Computed values

V3ScKO5 (R3m)
functional: r2SCAN+U
remark: the magnetic order is undecided
total magnetic moment per atom: 0.25 μB/atom

Li3FeN2 (Ibam)
functional: DFT-r2SCAN
modulus of rigidity: 75 GPa
tensile modulus: 179 GPa

VCrLi2O4 (C2/m), start: r²SCAN
functional: DFT (r2SCAN)
r²SCAN bandgap before the G₀W₀ correction: 0.54 eV

calcite-type SrCO3 (R-3c)
functional: DFT-HSE06
theoretical lowest direct bandgap: 6.63 eV
ρ_calc: 3.38 g/cc
energy relative to competing phases: 29 meV/atom
observed: SrCO3 (strontianite, Pnma): density 3.7 g/cm³

ScMg5Au4 (R-3m), no spin
functional: DFT-r2SCAN
modulus of rigidity: 31 GPa
tensile modulus: 82 GPa

PbSr3I4F4 (P4mm)
functional: HSE06+D3
theoretical electronic band gap: 3.46 eV

Ru2BaO6 (P-31m)
functional: r2SCAN+rVV10
ρ_calc: 5.45 g/cc
energy relative to competing phases: -17 meV/atom
cohesive energy: 5.33 eV/atom

SbSCl (Pm)
functional: r2SCAN+D4
total magnetic moment per atom: 0.00 μB/atom

Fe2NiPt (P4/mmm)
functional: DFT-r2SCAN
largest atom-resolved magnetic moment: 3.13 μB
magnetisation μ0M: 1.64 T
abs((N_↑ − N_↓)/(N_↑ + N_↓)) at EF: 51 %
energy of the lowest non-ferromagnetic order relative to the ferromagnetic state: 102 meV per magnetic atom
observed: Fe2NiPt (L1_0, P4/mmm): saturation magnetisation 1.66 T (film on MgO, nominal 25 at.% Ni, SQUID magnetometry)

α-HC(NH2)2SnI3 (Amm2)
functional: DFT-r2SCAN
volume per atom: 21.4 Å3/atom
observed: volume 21.13 Å³/atom (340 K, diffraction)

double perovskite TaLuBa2O6
functional: DFT-r2SCAN
electronic dielectric permittivity εel (r2SCAN meta-GGA): 4.35

YCaB8 (Cmmm)
functional: DFT-r2SCAN
modulus of rigidity: 137 GPa
tensile modulus: 323 GPa

BiPdAuO4 (C2/c)
functional: DFT-PBE
ρ_calc: 10.14 g/cc
energy relative to competing phases: -25 meV/atom
cohesive energy: 3.76 eV/atom
DOS(EF): 0.10 per eV per atom

Pd2MnZr (Fm-3m)
functional: DFT-r2SCAN
enthalpy of formation: -0.57 eV/atom

YbPO4 (Cmcm)
functional: DFT-PBEsol
energy to promote an f electron to empty band states (Hubbard-I limit): 8.1 eV

W10C9 (R-3m)
functional: DFT-r2SCAN
modulus of rigidity: 219 GPa
tensile modulus: 552 GPa